tetragonal CuIn$_{2}$O$_{4}$ (#130) was studied in DFT (r2SCAN) (remark: not the ground state), where its net magnetic moment μ equals 0.14 Bohr magnetons per atom.
Within MACE-MPA-0 (machine-learned potential), cubic perovskite barium metasilicate (#221) is found to have a softest optical mode frequency at q = 0 (negative if unstable) of -198.7 cm-1.
Within hybrid DFT (HSE06), Cd5ZnTeS3Se2 (Cm) is found to have a mean S–neighbor distance (4 nearest neighbors) of 2.534 Å and a mean Te–neighbor distance (4 nearest neighbors) of 2.775 Å.
rhombohedral AlPd$_{3}$Ca$_{2}$ (#166) was studied in RPA@r2SCAN, where its ΔE$_{f}$ equals -0.79 eV atom⁻¹.
Within vdW-DF-cx, CaMgVI6 (P312) (+2% biaxial strain in the (0001) plane) is found to have a highest spin magnetic moment among all atomic sites of 2.814 μB.
Within PET-MAD-S 1.6 (machine-learned potential), hexagonal SnCuAs (#186) is found to have a ΔE$_{f}$ of 0.11 eV atom⁻¹.
Within DFT (PBEsol), TiPdNiGa (F-43m) is found to have a N(E) within ~0.2 eV of E$_{F}$ of 0.828 states/eV per atom, an average electron speed at the Fermi level of 2.821 10⁵ m/s, a shear modulus (VRH average) of 29.61 GPa, a polycrystalline Young's modulus (Hill) of 84.21 GPa, an elastic modulus C$_{11}$ of 188.0 GPa and an elastic modulus C$_{12}$ of 175.9 GPa.
tetragonal Ca$_{6}$LaSr$_{3}$Ba$_{2}$ (#107) was studied in DFT (PBEsol), where its mean atomic volume equals 45.3 Å3/atom.
cubic GaCu$_{4}$Sc (#216) was studied in vdW-DF-C09, where its calculated band-gap energy equals 0.00 eV.
Within DFT (LDA), D03 Fe3Ga (Fm-3m) (at 6 GPa) is found to have a mean atomic volume of 10.6 Å3/atom. In experiments on Fe3Ga (Pm-3m) at ambient pressure, the volume is 12.45 Å³/atom (diffraction).
orthorhombic NiCuPt$_{10}$ (#44) was studied in DFT (r2SCAN) (remark: doubtful), where its transverse acoustic velocity v$_{T}$ in polycrystalline form equals 1.607 km s⁻¹ and its Debye temperature from elastic constants equals 220.5 K.
Within DFT (r2SCAN), rhombohedral In$_{3}$VZr$_{2}$ (#166) (remark: without LO-TO splitting) is found to have a highest phonon wavenumber at q = 0 (without LO–TO splitting) of 335 cm-1.
trigonal FeInCaF$_{6}$ (#149) was studied in DFT (r2SCAN), where its mean atomic volume equals 17.4 Å3/atom.
tetragonal Ni$_{4}$Sr$_{3}$BaSi$_{4}$ (#107) ((100) in-plane biaxial strain of +1.5%) was studied in hybrid DFT (HSE06), where its calculated band-gap energy equals 0.00 eV.
Within DFT (PBEsol), hexagonal Al$_{3}$CuNiLiY$_{3}$ (#174) is found to have a room-temperature resistivity of 54.9 μΩ·cm.
Within GW (G0W0@HSE06), orthorhombic AlInPAs (#25) ([001] axis strained uniaxially by +1.5%) is found to have a calculated band-gap energy of 1.85 eV.
orthorhombic Ag$_{2}$SrGeS$_{4}$ (#23) was studied in DFT (PBEsol), where its shear modulus (VRH average) equals 18.00 GPa, its polycrystalline Young's modulus (Hill) equals 48.31 GPa, its VRH Poisson's ratio equals 0.342, its polycrystalline longitudinal elastic wave velocity v$_{l}$ equals 3.947 km s⁻¹ and its transverse acoustic velocity v$_{T}$ in polycrystalline form equals 1.933 km s⁻¹.
CuAu-ordered CuAlSe2 (P-4m2) was studied in PET-OMAD-S (machine-learned potential), where its ΔE$_{f}$ equals -0.59 eV atom⁻¹.
Within DFT (r2SCAN), tetragonal Pt$_{2}$HfSr (#123) is found to have a softest optical mode frequency at q = 0 (negative if unstable) of 72.59 cm-1.
Within hybrid DFT (HSE06), monoclinic AsTe$_{2}$ (#12) (shear strain of +4.5% between the [001] and [010] directions) (remark: doubtful: this method may have relaxed the cell to another structure than the given one) is found to have a total energy per atom referenced to zero strain of -0.277 meV per atom and a τ of 0.172 GPa.
Within DFT (r2SCAN), VFeF6 (R-3) (remark: doubtful: the run may have ended in a false, metastable or unconverged electronic or spin state) is found to have a mean atomic volume of 14.2 Å3/atom.
Within hybrid DFT (HSE06), tetragonal V$_{3}$Zr$_{3}$C$_{5}$N (#123) is found to have a N(E) within ~0.4 eV of E$_{F}$ of 0.250 states/eV per atom and a highest spin magnetic moment among all atomic sites of 1.138 μB.
Within hybrid DFT (HSE06), tetragonal Ir$_{2}$RuNb (#123) is found to have a calculated band-gap energy of 0.00 eV.
monoclinic Cu$_{2}$Te$_{2}$S (#12) (+3% equibiaxial strain in (001), other strain components zero) was studied in SOGGA, where its N(E) within ~0.2 eV of E$_{F}$ equals 0.471 states/eV per atom, its total energy per atom referenced to zero strain equals 15.73 meV per atom and its direction-averaged in-plane stress σ$_{ip}$ (positive for tension) equals 3.764 GPa.
triclinic Zn$_{4}$SeS$_{3}$Br$_{4}$ (#1) was studied in PET-MAD-S 1.6+D3(BJ) (machine-learned potential), where its shear modulus (VRH average) equals 14.19 GPa, its polycrystalline Young's modulus (Hill) equals 35.17 GPa, its VRH Poisson's ratio equals 0.239, its polycrystalline longitudinal elastic wave velocity v$_{l}$ equals 3.102 km s⁻¹, its transverse acoustic velocity v$_{T}$ in polycrystalline form equals 1.816 km s⁻¹ and its Debye temperature from elastic constants equals 206.9 K.
MgTlAsCl6 (P312) was studied in PET-OMat-S (machine-learned potential), where its elastic modulus C$_{44}$ equals 6.08 GPa, its VRH Poisson's ratio equals 0.319, its polycrystalline longitudinal elastic wave velocity v$_{l}$ equals 2.945 km s⁻¹, its transverse acoustic velocity v$_{T}$ in polycrystalline form equals 1.518 km s⁻¹ and its Debye temperature from elastic constants equals 162.8 K.
Within hybrid DFT (HSE06), orthorhombic Nb$_{2}$VCN$_{2}$ (#38) is found to have a N(E) within ~0.2 eV of E$_{F}$ of 0.368 states/eV per atom.
Within DFT (PBEsol), CsKWO2F4 (Cm) is found to have a ΔE$_{f}$ of -2.56 eV atom⁻¹.
Within DFT (PBEsol), C11b PdTi$_{2}$ ((100) in-plane biaxial strain of -4.5%) (remark: without LO-TO splitting) is found to have a highest phonon wavenumber at q = 0 (without LO–TO splitting) of 322 cm-1.
Within PET-OMat-S (machine-learned potential), TiPtCu4 (F-43m) is found to have a bulk modulus B$_{0}$ of 159 GPa.
Within rev-vdW-DF2, orthorhombic MoTaNb$_{2}$ (#35) is found to have a N(E) within ~0.2 eV of E$_{F}$ of 1.033 states/eV per atom and an average electron speed at the Fermi level of 4.911 10⁵ m/s.
trigonal GaBNP (#156) (at p = 4 GPa) was studied in DFT (LDA), where its calculated direct band gap equals 0.554 eV.